DFT results

At the MACE-MPA-0 (machine-learned potential) level, rhombohedral Ni$_3$Cu$_3$Sn$_2$ (R$\bar{3}$m, no. 166) shows an energy of formation of -0.06 eV per atom.
At the PBE+U level, orthorhombic Sr$_2$Mn$_2$O$_5$ (Pbam, no. 55) ((010) biaxial strain, ε = +0.75%) (remark: not the ground state) shows a largest spin moment on one atom of 3.817 μB. When Sr2Mn2O5 (Pbam) is measured, the ordered moment is 3.44 μB (for Mn, at 20 K, by neutron diffraction, on a powder).
According to LDA, SnMoS4 (Cm) (-0.8% uniaxial strain along [010]) has a density of states within about 0.2 eV of the Fermi level of 0.330 states/eV per atom, an energy relative to the unstrained cell of 0.531 meV/atom and a uniaxial stress, positive in tension of -1.117 GPa.
At the HSE06 level, Al2SeS (P-6m2) (-1.5% biaxial strain in the (0001) plane) shows a theoretical band gap of 1.94 eV.
According to rev-vdW-DF2, ReMo2NbS8 (P3m1) (under biaxial strain of -3% in the (0001) plane) has a density of states within about 0.4 eV of the Fermi level of 0.397 states/eV per atom, an energy relative to the unstrained cell of 23.54 meV/atom and a mean in-plane stress, positive in tension of -6.622 GPa.
At the GGA-PBEsol level, hexagonal iron germanide (sheared by +2.4% between the [0001] and [1$\bar{1}$00] axes) shows a mean distance to the nearest neighbour of 2.424 Å, a shortest distance from Fe to its first shell of neighbours of 2.414 Å and a longest distance from Fe to its first shell of neighbours of 2.469 Å.
At the GGA-PBEsol level, matlockite-type SrFCl (P4/nmm) (+1.5% uniaxial strain along [100]) shows a theoretical band gap of 5.73 eV.
At the GGA-PBEsol level, monoclinic CoNi$_2$GeSi$_2$ (Pm, no. 6) ((001) biaxial strain, ε = +3%) shows a lattice constant a of 4.870 Å, a lattice constant b of 3.299 Å, a lattice constant c of 8.879 Å, a density of 7.104 g/cm³, a mean distance to the nearest neighbour of 2.351 Å and a shortest distance from Ge to its first shell of neighbours of 2.389 Å.